{"compound": "BeInF3", "space_group": "Pnma", "system": "compare: mixture", "method": "LDA", "LDA equilibrium volume [Å^3/atom]": 13.72, "formation energy in the local density approximation [eV atom⁻¹]": -2.772}
{"compound": "BaIn2Te4", "space_group": "Cccm", "system": "compare: elements", "method": "LDA", "LDA equilibrium volume [Å^3/atom]": 35.22, "formation energy in the local density approximation [eV atom⁻¹]": -0.753}
{"compound": "TiNb5B6S6", "space_group": "P31m", "system": "compare: mixture", "method": "LDA", "LDA equilibrium volume [Å^3/atom]": 13.18, "formation energy in the local density approximation [eV atom⁻¹]": -1.067}
{"compound": "KRhP", "space_group": "P4/nmm", "system": "compare: mixture", "method": "LDA", "LDA equilibrium volume [Å^3/atom]": 24.79, "formation energy in the local density approximation [eV atom⁻¹]": -0.684}
{"compound": "Pt5Si2", "space_group": "I4/mcm", "system": "compare: mixture", "method": "LDA", "LDA equilibrium volume [Å^3/atom]": 14.30, "formation energy in the local density approximation [eV atom⁻¹]": -0.615}
{"compound": "PtTl", "space_group": "P6/mmm", "system": "compare: structure", "method": "LDA", "LDA equilibrium volume [Å^3/atom]": 20.87, "formation energy in the local density approximation [eV atom⁻¹]": -0.125}
{"compound": "PrNiH3", "space_group": "Cmcm", "system": "compare: mixture", "method": "LDA", "remark": "4f levels left out", "LDA equilibrium volume [Å^3/atom]": 10.05, "formation energy in the local density approximation [eV atom⁻¹]": -0.555}
{"compound": "Ni2Sb", "space_group": "Pnma", "system": "compare: mixture", "method": "LDA", "LDA equilibrium volume [Å^3/atom]": 13.28, "formation energy in the local density approximation [eV atom⁻¹]": -0.109}
{"compound": "K4PbF6", "space_group": "R-3c", "system": "compare: mixture", "method": "LDA", "LDA equilibrium volume [Å^3/atom]": 17.65, "formation energy in the local density approximation [eV atom⁻¹]": -2.741}
{"compound": "CoTaTe2", "space_group": "P21/c", "system": "compare: structure", "method": "LDA", "LDA equilibrium volume [Å^3/atom]": 21.05, "formation energy in the local density approximation [eV atom⁻¹]": -0.365, "largest magnetic moment on any atom from DFT-LDA [μB]": 0.00, "expt.": "volume = 22.21 Å³/atom (298 K, diffraction)"}
{"compound": "Na4BaO3", "space_group": "R-3", "system": "compare: mixture", "method": "LDA", "LDA equilibrium volume [Å^3/atom]": 15.02, "formation energy in the local density approximation [eV atom⁻¹]": -1.717}
{"compound": "CaMg2Al20", "space_group": "P4/nmm", "system": "compare: mixture", "method": "LDA", "LDA equilibrium volume [Å^3/atom]": 16.98, "formation energy in the local density approximation [eV atom⁻¹]": -0.031}
{"compound": "Au3P2", "space_group": "R-3m", "system": "compare: mixture", "method": "LDA", "LDA equilibrium volume [Å^3/atom]": 18.66, "formation energy in the local density approximation [eV atom⁻¹]": -0.091}
{"compound": "LaCo2Ga8", "space_group": "Pbam", "system": "compare: mixture", "method": "LDA", "LDA equilibrium volume [Å^3/atom]": 15.43, "formation energy in the local density approximation [eV atom⁻¹]": -0.458}
{"compound": "SrPr3Ni4", "space_group": "P21/m", "system": "compare: mixture", "method": "LDA", "remark": "4f levels left out", "LDA equilibrium volume [Å^3/atom]": 21.31, "formation energy in the local density approximation [eV atom⁻¹]": -0.189}
{"compound": "Er5Pt3", "space_group": "P63/mcm", "system": "compare: mixture", "method": "LDA", "remark": "4f levels left out", "LDA equilibrium volume [Å^3/atom]": 21.34, "formation energy in the local density approximation [eV atom⁻¹]": -1.053}
{"compound": "Si2(CN2)N2", "space_group": "Aea2", "system": "compare: mixture", "method": "LDA", "LDA equilibrium volume [Å^3/atom]": 13.08, "formation energy in the local density approximation [eV atom⁻¹]": -0.903}
{"compound": "SrO2", "space_group": "I4/mmm", "system": "compare: structure", "method": "LDA", "LDA equilibrium volume [Å^3/atom]": 13.01, "formation energy in the local density approximation [eV atom⁻¹]": -2.256, "expt.": "volume = 13.76 Å³/atom (diffraction), formation enthalpy = -641.42 kJ/mol (298 K)"}
{"compound": "V2Au6AlC", "space_group": "P2/m", "system": "compare: mixture", "method": "LDA", "LDA equilibrium volume [Å^3/atom]": 14.53, "formation energy in the local density approximation [eV atom⁻¹]": -0.274}
{"compound": "AcAlO3", "space_group": "Pm-3m", "system": "compare: mixture", "method": "LDA", "LDA equilibrium volume [Å^3/atom]": 11.08, "formation energy in the local density approximation [eV atom⁻¹]": -3.698}
{"compound": "BaBeSi", "space_group": "P63/mmc", "system": "compare: mixture", "method": "LDA", "LDA equilibrium volume [Å^3/atom]": 22.63, "formation energy in the local density approximation [eV atom⁻¹]": -0.195}
{"compound": "Ag3Te2", "space_group": "P4/nmm", "system": "compare: mixture", "method": "LDA", "LDA equilibrium volume [Å^3/atom]": 23.30, "formation energy in the local density approximation [eV atom⁻¹]": 0.046}
{"compound": "C15 ZrIr2", "system": "compare: structure", "method": "LDA", "LDA equilibrium volume [Å^3/atom]": 16.24, "formation energy in the local density approximation [eV atom⁻¹]": -0.685, "expt.": "volume = 16.61 Å³/atom (diffraction)"}
{"compound": "Sr3PO4N", "space_group": "Fmm2", "system": "compare: mixture", "method": "LDA", "LDA equilibrium volume [Å^3/atom]": 13.48, "formation energy in the local density approximation [eV atom⁻¹]": -2.805}